Formula; Symmetry; Case; Theory; Remark; Result; experiment
Hf₂VTiN₄; Cmmm; at the lattice parameters of Hf₂ZrTiN₄; GGA-PBE; doubtful; "near-Fermi-level density of states (DOS, window half-width ≈ 0.2 eV) 0.422 states/eV per atom; spin polarization P close to the Fermi level -8.00 %; max. atomic spin moment m_s 1.685 Bohr magnetons"; -
Co2PCl; R3m; at 2 GPa; rev-vdW-DF2; -; magnetization M 0.4 μB/atom; -
fcc Co; -; -; GGA-PBE; -; "stiffness matrix element C11 299.1 GPa; stiffness matrix element C12 184.2 GPa; stiffness matrix element C44 143.4 GPa; ν_VRH 0.306; aggregate compressional wave velocity V_P 6.289 km/s; shear sound speed (polycrystalline) 3.327 km/s"; "C11 225 GPa (298 K), C12 160 GPa (298 K), C44 92 GPa (298 K), Poisson's ratio 0.337 (β (fcc), 298 K); Co (P63/mmc): transverse speed of sound 3.1 km/s (293 K); Co (hcp, P63/mmc): longitudinal speed of sound 5730 m/s (293 K)"
In₂GaAsSb₂; P3m1; -; GGA-PBE; -; "lattice parameter along the a axis 4.488 Å; unit cell dimension c 11.02 Å; density ρ 5.338 g/cm3; mean nearest-neighbour distance 2.696 Å"; -
ZrHfS4; P4/mmm; -; GGA-PBE; -; calculated E_g 0.0 eV; -
Ba₂SnO₄; I4/mmm; at the lattice parameters of Ba₂PbO₄; HSE06@PBE; -; calculated minimum direct band gap 4.164 eV; -
NaAg₂; Fd3̄m; -; LDA; -; volume per atom 19 A^3/atom; volume 20.72 Å³/atom (diffraction)
Ti5Mo2C3N4; Cm; -; MACE-MPA-0 (machine-learned potential); -; E_f -1.1 eV/atom; -
rhombohedral CdSnO₃; -; biaxial ε_∥ = -1%, (0001) plane; GGA-PBEsol; doubtful; harmonic mean of the directional hole effective masses 2.292 m_e; -
CdZnSSe; P3m1; -; GW (G0W0@PBE); -; calculated minimum direct band gap 1.564 eV; Cd0.5Zn0.5S0.5Se0.5 (wurtzite, P63mc): band gap 2.45 eV (film, 300 K, optical transmission)
Ga₂Ir; P4/mmm; -; WC; doubtful; avg. Fermi velocity v_F 6.890 10⁵ m/s; -
LaMnO₃; Pnma; +1.6% (001) biaxial strain, out-of-plane dimension fixed; GGA-PBEsol; -; magnetization M 0.8 μB/atom; -
Sn2Ge2SSe3; Pm; at 1.5 GPa; rev-vdW-DF2; -; volume per atom 24 A^3/atom; -
ordered ZrSe₁.₅Te₀.₅; Cm; biaxial ε_∥ = -0.5%, (100) plane; r2SCAN+D3(BJ); -; volume per atom 27 A^3/atom; -
CoVTe₄; P6̄m2; -; LDA; -; magnetization M 0.1 μB/atom; -
rutile MnF₂; -; -; mBJ; -; magnetization M 0.0 μB/atom; -